r²SCAN gives ScZr2In3 [Cmmm] a mean atomic volume of 22.1 Å³/atom. r²SCAN gives SnZnCo [Cmcm] a mean atomic volume of 15.3 Å³/atom. Experiment gives ZnAs (Pbca) a band gap of 0.9 eV (diffuse reflectance). GW (G0W0 from r2SCAN) gives CdSb-type zinc monoarsenide a calculated direct band gap of 1.33 eV, a quasiparticle weight at the valence band maximum of 0.77, a Z(CBM) of 0.78, a calculated E$_g$ (with SOC) of 0.88 eV and a calculated direct band gap with SOC of 1.32 eV. r²SCAN predicts that Ag$_2$Ba [P6/mmm] has an imaginary dielectric function ε$_2$ (interband only) at 0.5 eV of 25, an imaginary dielectric function ε$_2$ (interband only) at 0.75 eV of 27, an imaginary dielectric function ε$_2$ (interband only) at 1 eV of 16, an imaginary dielectric function ε$_2$ (interband only) at 1.25 eV of 17, an imaginary dielectric function ε$_2$ (interband only) at 1.5 eV of 23 and an imaginary dielectric function ε$_2$ (interband only) at 2 eV of 11. r²SCAN predicts that Pd$_8$Er$_3$Sb$_4$ [Fm-3m] has a λ$_{dip}$ (reflectance) of 480 nm and a R at the reflectance dip of 39 %. r²SCAN predicts that Nb$_2$SrBa$_3$O$_9$ [P6$_3$/m] has an average electron effective mass of 2.70 mₑ. r2SCAN+rVV10 predicts that C$_{17}$H$_{15}$N$_3$S$_2$ [P-1] has an energy separation ΔE to the next valence band of 0.00 eV. r²SCAN predicts that Ni4RhPt7 [P-1] has a magnitude of the Ni spin magnetic moment with spin-orbit coupling of 1.02 μ_B, a magnitude of the Rh spin magnetic moment with spin-orbit coupling of 0.66 μ_B and a total spin moment (SOC included) of 6.79 μB per formula unit. In the lab, Cr2Zr (C15, Fd-3m) shows a bulk modulus of 162 GPa. r²SCAN predicts that Cr$_2$Zr [Cmcm] has a log-log slope of magnetic moment versus volume of 2.02 and an inverse volume compressibility of 81.8 GPa. HSE predicts that Sr2ZnBiN [P21/m] has a calculated direct band gap of 0.73 eV, a calculated E$_g$ (with SOC) of 0.61 eV and a calculated direct band gap with SOC of 0.61 eV. r²SCAN gives Ti$_2$Am$_2$O$_7$ [Cmc2$_1$] a magnitude of the Am spin magnetic moment with spin-orbit coupling of 5.29 μ_B and a total spin moment (SOC included) of 11.68 μB per formula unit. r²SCAN predicts that BaAl2 [Imma] (remark: metallic, and in good metals electrons carry most of the heat) has a bulk modulus divided by modulus of rigidity of 1.14, a longitudinal sound velocity v$_L$ of 4.59 km/s, a shear-wave speed c$_s$ of 2.92 km/s, an average elastic wave velocity v$_m$ of 3.21 km/s, a Θ$_D$ of 318 K and a theoretical minimum κ$_L$ of 0.64 W/mK.